DFT results

We ran HSE06 hybrid DFT on tetragonal double perovskite TaYBa₂O₆ and found that its calculated electronic band gap is 5.08 eV. As measured, TaYBa2O6 (Fm-3m) has a band gap of 4.6 eV (powder, diffuse reflectance).

When V₂Mg₃O₈ in Cmce, orthorhombic is calculated with r2SCAN meta-GGA, the calculated electronic band gap is 3.72 eV. Experiment gives V2Mg3O8 (Cmce) an optical gap of 3.85 eV (fundamental absorption boundary, optical absorption).

When Ga4Al2O9 in C2/m is calculated with HSE06 hybrid DFT, the calculated electronic band gap is 4.85 eV.

When W₄Cu₂LuLaO₁₆ in P1, triclinic is calculated with HSE06 hybrid DFT, the calculated electronic band gap is 2.74 eV.

We ran r2SCANh on PdSr₁₅Ge₁₆O₄₈ in Imm2, orthorhombic and found that its calculated electronic band gap is 1.83 eV.

We ran HSE06 hybrid DFT on LuCaNaF₆ in Imm2, orthorhombic and found that its calculated electronic band gap is 9.03 eV.

When Ca3Al2P4 in C2/c is calculated with HSE06 hybrid DFT, the calculated electronic band gap is 1.93 eV.

When Ge₃TeSe₂ in Cmc2₁, orthorhombic is calculated with HSE06+D3, the calculated electronic band gap is 0.00 eV.

When Cd8Ga7SbP8S8 in P1 is calculated with r2SCANh, the calculated electronic band gap is 1.39 eV.

When ordered Mg₀.₂₅Hg₀.₂₅Zn₀.₅S in I-4, tetragonal is calculated with DD-RSH-CAM with spin-orbit coupling, the calculated electronic band gap is 3.21 eV.

When Hg2ZnTe2S in Cmc21 is calculated with HSE06 hybrid DFT, the calculated electronic band gap is 0.79 eV.

We ran HSE06 hybrid DFT on ordered Sr₀.₂₅Ca₃.₇₅Al₆O₁₃ in R3m, rhombohedral and found that its calculated electronic band gap is 5.37 eV.

We ran HSE06 hybrid DFT on double perovskite RhMgLa₂O₆ and found that its calculated electronic band gap is 1.50 eV.

When RuTi₁₂Zr₃Ba₁₆O₄₈ in P1, triclinic is calculated with HSE06 hybrid DFT, the calculated electronic band gap is 2.02 eV.

We ran HSE06 hybrid DFT on InSrF₅ in C2/c, monoclinic and found that its calculated electronic band gap is 6.93 eV.

We ran r2SCAN meta-GGA on ordered MgSe₀.₂S₀.₈ in R-3m, rhombohedral and found that its calculated electronic band gap is 2.68 eV.